Computed values

NaLiTaNbO6 in R3, neutral Li interstitial, 40-atom cell by HSE03 (remark: doubtful: the moment doesn't fit the electron count, so bands are partly filled on this k-mesh) => theoretical largest gap near EF 3.760 eV, theoretical E_LUMO − E_HOMO 0.000 eV, net magnetic moment of the simulation cell (spin only) 0.750 Bohr magnetons, largest local magnetic moment (spin contribution) 0.123 Bohr magnetons
GaAlN2 in P3m1 by mBJ => theoretical largest gap near EF 3.796 eV, theoretical E_LUMO − E_HOMO 3.796 eV
cadmium zinc oxide CdZn2O3 in P6_3mc, #186, V_O[0] (next to 1 Cd and 3 Zn), 36 atoms per supercell by PW91 => theoretical largest gap near EF 0.547 eV, theoretical E_LUMO − E_HOMO 0.547 eV
ScAl3O6 in R3, neutral O vacancy (site 2 of 2), 40-atom cell by r²SCAN+D3(BJ)-ATM => theoretical largest gap near EF 2.889 eV, theoretical E_LUMO − E_HOMO 2.329 eV
Ga2Al2PAs3 in P1, neutral Ga-on-As antisite (site 2 of 3), 32-atom cell by r²SCAN (remark: doubtful: the moment doesn't fit the electron count, so bands are partly filled on this k-mesh) => theoretical largest gap near EF 0.711 eV, theoretical E_LUMO − E_HOMO 0.000 eV
delafossite CuInO2 in R-3m, Sc substituting for In, 1 in 7 by PBEsol => theoretical largest gap near EF 0.681 eV, theoretical E_LUMO − E_HOMO 0.681 eV
H2FeO2, Co_Fe in a sheet, 1-in-7 replacement by HSE03 (remark: doubtful: the result may owe much to the strain of another method's geometry) => theoretical largest gap near EF 1.090 eV, theoretical E_LUMO − E_HOMO 1.090 eV
gallium aluminum nitride GaAl2N3 in Cm, #8, V_Al[0] (site 4 of 4), 36 atoms per supercell by mBJ => theoretical largest gap near EF 1.874 eV, theoretical E_LUMO − E_HOMO 0.764 eV; vs observed: GaAl2N3 (alloy, P63mc): band gap = 4.87 eV (film, optical transmittance and reflectance)